Computed values

When monoclinic Bi3SbV4O16 (P2) (biaxial ε∥ = -0.8%, (100) plane) is calculated with r2SCAN, the average electron effective mass is 1.53 mₑ.
We ran HSE06 on Pb3Sn2HgSe6 (C2/m) and found that its E_f is -0.4 eV atom⁻¹.
When monoclinic Au2Ni3B2 (C2/m) is calculated with PET-OMat-S (machine-learned potential), the E_f is 0.0 eV atom⁻¹.
When orthorhombic RbAlS2 (Ama2) is calculated with HSE06, the E_f is -1.4 eV atom⁻¹.
When rhombohedral KNaLiAg3P2 (R3m) (cell parameters taken from KNaLiAu3P2) is calculated with SOGGA11-X, the calculated bandgap is 2.5 eV.
We ran r2SCAN on monoclinic Sr2SnGeO6 (C2/m) and found that its ρ is 6.314 g/cm3, its average nearest-neighbor distance is 2.047 Å, its a-axis lattice constant is 9.617 Å, its b is 5.554 Å, its c-axis lattice parameter is 5.592 Å and its angle β between the conventional lattice vectors a and c is 125.5 °.
When LiGe2P3 (Imm2) is calculated with PET-OMAD-S (machine-learned potential), the polycrystalline shear modulus in the Voigt-Reuss-Hill approximation is 28.12 GPa, the Young's modulus E in the Hill approximation is 72.15 GPa, the Poisson's ratio from the Hill-averaged bulk and shear moduli is 0.283, the polycrystalline longitudinal sound velocity is 5.247 km s⁻¹, the speed of sound (shear waves, polycrystal) is 2.887 km s⁻¹ and the θD from the mean sound velocity is 352.3 K.
We ran PBEsol on monoclinic In3Na2TiO6 (C2/m) and found that its total magnetic moment per atom is 0.1 μB/atom.
We ran r2SCAN on rock-salt indium(III) nitride (Fm-3m) (biaxial ε∥ = -2.4%, (001) plane) and found that its strain energy per atom is 15.89 meV/atom and its ⟨σ∥⟩ (tension positive) is -8.624 GPa.
When tetragonal Pd5Ag2Sb (I4/mmm) is calculated with r2SCAN, the E_f is -0.3 eV atom⁻¹.
We ran rev-vdW-DF2 on triclinic selenium monosulfide (SeS) (P1) (biaxial ε∥ = +2%, (001) plane) (remark: doubtful: it relaxed to a cell whose proportions differ from the given one's by over 8%) and found that its average electron effective mass is 0.30 mₑ.
We ran PET-OMat-S (machine-learned potential) on In3ScO6 (R-3) (+3.6% shear strain between [11-20] and [0001]) and found that its strain energy per atom is 3.299 meV/atom and its shear stress τ is 2.196 GPa.
When tetragonal CaTa7O9 (P4/mmm) is calculated with PBEsol, the C33 is 405.7 GPa, the C44 is 71.69 GPa, the Poisson's ratio from the Hill-averaged bulk and shear moduli is 0.280, the polycrystalline longitudinal sound velocity is 5.884 km s⁻¹, the speed of sound (shear waves, polycrystal) is 3.254 km s⁻¹ and the θD from the mean sound velocity is 466.7 K.
When monoclinic Ag2ZnGa2S5 (Cm) (biaxial ε∥ = -1%, (001) plane) is calculated with PBEsol, the atomic volume is 20 A^3/atom.
When orthorhombic MgHf4N5 (Immm) is calculated with MS-PBEl, the electronic density of states near the Fermi level (within about 0.2 eV) is 0.209 states/eV per atom.
We ran optB88-vdW on zinc-blende ZnPo and found that its atomic volume is 33 A^3/atom. Measurements on it find a volume of 31.39 Å³/atom (diffraction).